Computed values

[PBEsol] La2O2Se [P-3m1], -1% uniaxial strain along [0001]: lattice parameter a = 4.062 Å, length of lattice vector c = 7.026 Å, density ρ = 6.430 g/cm3, mean nearest-neighbour (NN) spacing = 2.519 Å, minimum first-shell distance around O = 2.376 Å, longest O bond length in the first coordination shell = 2.425 Å; vs lab value: unstrained La2O2Se (P-3m1): a = 4.07, c = 7.124 Å (diffraction)